Simulation summary

ordered MoS0.25Se1.75 (Pm), +3% equibiaxial strain in (001) by PBE0 => calculated smallest direct gap 2.099 eV
ordered Sn0.4Si0.6O2 (C2) by HSE06@PBE => calculated smallest direct gap 5.098 eV
ordered NaCl0.6Br0.4 (Immm) by PBEsol => calculated band gap 4.21 eV
ThRh2Si2 (thorium rhodium silicide) (I4/mmm) by r2SCAN+rVV10 => volume 16.9 Å³ per atom
intermetallic MoCo3 (P-6m2) by PBEsol => density of states within about 0.2 eV of the Fermi level 1.101 states/eV per atom, mean Fermi velocity 3.021 10⁵ m/s, spin polarisation near the Fermi level -25.69 %, largest spin moment on one atom 1.675 μB
WMo3O12, sheet, +1% biaxial strain in its plane by PBE (remark: doubtful) => electron affinity 6.82 eV
Zn2CdSe3 (zinc cadmium selenide) (Cmc21) by MACE-MPA-0 (machine-learned potential) => energy of formation -0.69 eV per atom
MgCd (P3m1) by CHGNet 0.3.0 (machine-learned potential) => volume 22.4 Å³ per atom [experiment: MgCd (Pmma): volume = 21.31 Å³/atom (diffraction)]
Pb2ZrSnO6 (lead zirconium tin oxide) (P4mm), P4mm-ordered, unlike-pair fraction 33% by r2SCAN => volume 14.2 Å³ per atom
HfTi2SiO8 (Pmmm), at 7.5 gigapascals by B3LYP => calculated band gap 3.18 eV
intermetallic AuAgMg2 (Pmm2), using the AuAgCd2 cell parameters by optB88-vdW => density of states at the Fermi level 0.282 states/eV per atom, mean Fermi velocity 12.64 10⁵ m/s
wurtzite gallium nitride by PBE => density 5.916 g/cm³, mean distance to the nearest neighbour 1.967 Å, lattice constant a 3.218 Å, lattice constant c 5.242 Å, mean distance from the Ga site to its 4 nearest neighbours 1.969 Å [experiment: density = 6.095 g/cm³ (wurtzite, 300 K), a = 3.188, c = 5.183 Å (wurtzite)]